Calculated properties

Mg_Fe in rubidium iron sulfide RbFeS2 (No. 71) (1 in 8) was studied in DFT-PBEsol (remark: doubtful: the moment doesn't fit the electron count, so bands are partly filled on this k-mesh), where its computed max. energy gap near E_F equals 0.349 eV and its computed E_gap (HOMO-LUMO) equals 0.000 eV.
Within DFT-PBEsol, ordered Mg0.5Zn0.5Pb3S4 (No. 2) (remark: doubtful: the cell and its end members may not have kept one structure) is found to have a mixing energy relative to MgPb3S4 and ZnPb3S4 in the C2/m structure of 1.175 meV atom⁻¹.
The (110) facet of Sn2PbSSe2 (No. 139) (8.9 Å film) was studied in DFT-PBEsol, where its average distance from each atom to its closest neighbor equals 2.864 angstrom, its separation of the film's two opposite outermost atomic planes equals 5.762 angstrom and its minimum distance between any two atoms equals 2.830 angstrom.
Sn_Zr in zirconium silver sulfide Zr3Ag3S8 (No. 166) (1 in 6) was studied in r2SCAN+SOC (remark: doubtful: it includes the strain energy of another functional's geometry), where its substitution energy E_sub equals 4.1 eV.
La3BaTeS3 (No. 74) was studied in DFT-PBEsol, where its formation energy equals -1.9 eV atom⁻¹.
the magnesium rhodium aluminum silicide Mg4Rh8AlSi3 (No. 221) was studied in DFT-PBEsol, where its K_0 equals 193 GPa.
Within DFT-PBEsol, a neutral Ac vacancy in AcScO3 (R-3c) (40-atom cell, from the pure elements) is found to have a defect formation energy of 12.1 eV.
Within WC, GaLaTeSe (No. 6) is found to have a volume of 26 A^3/atom.
The (110) facet of HgAg2GeSe2Te2 (No. 42) (6.1 Å film) was studied in DFT (r2SCAN), where its average distance from each atom to its closest neighbor equals 2.491 angstrom and its minimum distance between any two atoms equals 2.296 angstrom.
Within DFT-PBEsol, Y6PSe3S2 (C2/m) is found to have a lowest optical phonon frequency at Γ (imaginary shown as negative) of 95.68 cm⁻¹.
The (010) facet of strontium zirconium oxide Sr2ZrO4 (No. 55) (5.1 Å film) was studied in DFT-PBEsol, where its computed lowest direct band-gap energy E_dir equals 3.063 eV.
A 2D sheet of yttrium iodide YI3 (No. 148) (2 layers) was studied in HSE06+D3, where its electron affinity χ equals 3.2 eV.
Within DFT (r2SCAN), the (100) facet of EuLi2GeS4 (No. 121) (16.2 Å film) is found to have a surface energy σ of 0.5 J m-2.
Within HISS, a 2D sheet of PdN2O6 (No. 14) (2 layers) is found to have a VBM depth below vacuum of 9.2 eV.
Within DFT-PBEsol, the molybdenum ruthenium germanide MoRu3Ge4 (No. 146) is found to have a volume of 14 A^3/atom.
ordered Mg0.5Cd0.5S (No. 115) was studied in PBEsol0, where its computed energy band gap equals 3.8 eV.
Neutral Va_Ba (8-fold site) in barium titanium oxide Ba2Ti2O5 (No. 123) (36-atom cell, from the pure elements) was studied in DFT (LDA) (remark: doubtful: it includes the strain energy of another functional's geometry), where its defect formation energy equals 4.1 eV.
Hf_Gd in M-TaGdO4 (1 in 4) was studied in TASK, where its computed max. energy gap near E_F equals 4.286 eV and its computed E_gap (HOMO-LUMO) equals 0.106 eV.
The (11-20) surface of RbK5P2 (P3m1) (14.1 Å film) was studied in hybrid DFT (HSE06), where its electron affinity χ equals 1.9 eV.
ordered TaMo0.75W0.25N (No. 107) was studied in DFT-PBEsol, where its volume equals 12 A^3/atom.
Within BLYP, the (11-20) surface of Ga4NP2Sb (P3m1) (3.8 Å film) is found to have a VBM depth below vacuum of 5.1 eV.
Within rev-vdW-DF2, the (001) facet of intermetallic Mg3ZnAl (No. 12) (8.3 Å film) is found to have a computed energy band gap of 0.0 eV.
BaTiPN (P4/nmm) was studied in hybrid DFT (HSE06), where its density of states within about 0.4 eV of the Fermi energy equals 0.066 states/eV per atom.
Within DFT (r2SCAN), Br substituting for O (4-fold site) in fergusonite YNbO4 (C2/c) (1 in 16) is found to have a computed max. energy gap near E_F of 3.179 eV and a computed E_gap (HOMO-LUMO) of 0.498 eV. Experiment gives undoped YNbO4 (C2/c) a band gap of 4.1 eV (powder, absorption edge and luminescence excitation).
Within DFT (LDA), the (100) surface of Zr2Pt2Ga (C2/c) (8.8 Å film) is found to have a density of states within about 0.2 eV of the Fermi energy of 0.735 states/eV per atom.
Ta3V3FeIr (R3) was studied in DFT (r2SCAN), where its volume equals 15 A^3/atom.
The (11-20) surface of MgCd2Hg2Te5 (R3m) (9.2 Å film) was studied in DFT (LDA) (remark: doubtful: it includes the strain energy of another functional's geometry), where its surface energy σ equals 0.4 J m-2.
Within HISS, the (110) surface of MnRh2Ga (Fm-3m) (4.2 Å film) is found to have a spin polarization P close to the Fermi level of -19.77 % and a max. atomic spin moment m_s of 4.461 μ_B.
Within DFT (r2SCAN), the molybdenum ruthenium germanide MoRuGe2 (No. 4) is found to have a formation energy of -0.1 eV atom⁻¹.
Within DFT-PBEsol, intermetallic ZrVAg (No. 129) is found to have a single-crystal elastic constant C33 of 158.1 GPa, a single-crystal elastic constant C44 of 32.29 GPa, a Poisson's ratio (Voigt–Reuss–Hill average) of 0.375, a polycrystalline longitudinal elastic wave velocity v_l of 4.633 km/s, a S-wave velocity of the polycrystalline material of 2.071 km/s and an elastic Debye temperature θ_D of 269.3 K.
Within DFT (LDA), Cd2MgCaBa2P2As2 (No. 8) (remark: doubtful: it includes the strain energy of another functional's geometry) is found to have a formation energy of -0.9 eV atom⁻¹.
Ge4Bi3SbS4Te6 (No. 8) was studied in hybrid DFT (HSE06) (remark: doubtful: it includes the strain energy of another functional's geometry), where its mixing energy relative to Ge2Bi2S2Te3 and Ge2Sb2S2Te3 in the R3m structure equals -3.119 meV atom⁻¹.